Calculated properties

Calculations on Pb2HfTiO6 [Imm2] with B3LYP yield a computed smallest direct gap of 4.549 eV.

With HSE06@PBE, we obtain for O<sub>2</sub>Si [No. 9] a computed smallest direct gap of 7.355 eV. When O2Si (P42/mnm) is measured, the optical gap is 8.75 eV (single crystal, 290 K, optical absorption threshold).

Calculations on AsClO<sub>4</sub>Y<sub>4</sub> [No. 12] with PBE0@PBE yield a computed smallest direct gap of 1.848 eV.

With PBE0, we obtain for BP [No. 166] a computed smallest direct gap of 4.031 eV. When BP (F-43m) is measured, the smallest direct gap is 4.25 eV (film, photo- and electroreflectance).

Calculations on Na<sub>2</sub>S<sub>2</sub>Zn [No. 72] with DFT (LDA) yield a computed smallest direct gap of 2.511 eV.

With LDA+U, we obtain for H2Sb2TiO6 [P-3m1] (on the lattice of H2Sb2ZrO6) a computed smallest direct gap of 2.155 eV.

Calculations on HfO<sub>8</sub>SiTiZr [No. 3] with DFT-PBE yield a computed smallest direct gap of 2.663 eV.

Calculations on GeSi [No. 51] with PBE0@PBE yield a computed smallest direct gap of 1.779 eV.

Calculations on AlN<sub>5</sub>Sc<sub>2</sub>Y<sub>2</sub> [No. 166] with LAK yield a computed smallest direct gap of 1.780 eV.

Calculations on Ge<sub>3</sub>Se<sub>2</sub>SnTe<sub>2</sub> [No. 12] with DFT (LDA) (remark: doubtful: the gap is so narrow that the bands may be crossed or inverted) yield a computed smallest direct gap of 0.074 eV.

Calculations on OsSe<sub>2</sub> [No. 58] with B3LYP yield a computed smallest direct gap of 1.588 eV.

Calculations on Br<sub>2</sub>CsK [No. 164] (+1.5% biaxial strain in the (0001) plane) with DFT-PBE yield a computed smallest direct gap of 4.196 eV.

With PW91, we obtain for Li3N [P6/mmm] a computed smallest direct gap of 1.357 eV.

With HSE06@PBE, we obtain for Mg2CdZnS4 [Pm] (on the lattice of Mg2CdZnSe4) a computed smallest direct gap of 2.625 eV.

With WC, we obtain for a sheet of IIn a computed smallest direct gap of 2.072 eV.

With DFT-HSE06, we obtain for LaBi2AlO6 [Pmn21] a computed smallest direct gap of 3.184 eV.

With PBE0@PBE, we obtain for HfS<sub>2</sub>Se<sub>2</sub>Sn [No. 156] (at 1 GPa) a computed smallest direct gap of 2.816 eV.

Calculations on C<sub>2</sub>SiTi [No. 156] (+3.6% biaxial strain in the (0001) plane, other dimensions held) with DFT-r2SCAN yield a computed smallest direct gap of 1.602 eV.

With optB86b-vdW, we obtain for Sn2SSe [P4/nmm] a computed smallest direct gap of 0.610 eV.

Calculations on t-HfO<sub>2</sub> (at 4 GPa) with HSE06@PBE yield a computed smallest direct gap of 6.598 eV. Experimentally, HfO2 (monoclinic, P21/c) at ambient pressure has a smallest direct gap of 5.61 eV (powder, 300 K, diffuse reflectance).

Calculations on 4H-CSi (at 6 GPa) with GW (G0W0 from PBEsol) yield a computed smallest direct gap of 4.309 eV. Experiment gives CSi (cubic, F-43m) at ambient pressure a smallest direct gap of 6.0 eV (300 K).

Calculations on C<sub>3</sub>Si [No. 115] (+1% biaxial strain in the (001) plane) with GW (G0W0 from PBE) yield a computed smallest direct gap of 2.688 eV.

Calculations on vacancy-ordered double perovskite Cl<sub>6</sub>Cs<sub>2</sub>Ti (at 6 GPa) with PW91 yield a computed smallest direct gap of 2.170 eV.

With revPBE, we obtain for BN<sub>4</sub>ScY<sub>2</sub> [No. 8] a computed smallest direct gap of 1.839 eV.

Calculations on lanarkite (O<sub>5</sub>Pb<sub>2</sub>S) with PBE0@PBE yield a computed smallest direct gap of 5.264 eV.

Calculations on spinel CdGa<sub>2</sub>O<sub>4</sub> [No. 227] with PW91 yield a computed smallest direct gap of 1.681 eV. As measured, CdGa2O4 (Fd-3m) has a band gap of 3.5 eV (powder, diffuse reflectance).

With DFT-PBEsol, we obtain for HfO<sub>8</sub>TiZr<sub>2</sub> [No. 121] (+0.75% biaxial strain in the (110) plane) a computed smallest direct gap of 3.527 eV.

With HSE06@PBE, we obtain for AsGa<sub>4</sub>P<sub>3</sub> [No. 38] a computed smallest direct gap of 1.913 eV.

With HSE06@PBE, we obtain for Hg<sub>2</sub>O<sub>3</sub>Te [No. 28] (at 1.5 GPa) a computed smallest direct gap of 2.680 eV.

Calculations on Al<sub>2</sub>As<sub>2</sub>GaP [No. 156] (+1.5% uniaxial strain along [0001]) with DFT-r2SCAN yield a computed smallest direct gap of 1.839 eV.

With PBE0@PBE, we obtain for AlBN<sub>2</sub> [No. 39] a computed smallest direct gap of 5.254 eV.

Calculations on wurtzite InP (+2% uniaxial strain along [0001]) with PBE+D3(BJ) yield a computed smallest direct gap of 0.490 eV. Measurements on InP (P63mc) find a band gap of 1.42 eV (nanostructure, 300 K, photoluminescence).